DFT results

| formula | symmetry | system | method | volume [Å³/atom] | measured |
|---|---|---|---|---|---|
| Nb3Ru | Fm-3m | at 10 GPa | OFR2 | 15.7 | - |
| RbK3Na2As2 | P3m1 | -3% uniaxial strain along [11-20] | DFT (PBEsol) | 32.2 | - |
| Nb7Cu | P4/mmm | - | DFT (PBEsol) | 16.9 | - |
| S | Cmcm | under 8 GPa pressure | DFT (LDA) | 17.5 | S (Fddd) at ambient pressure: volume 25.52 Å³/atom (diffraction) |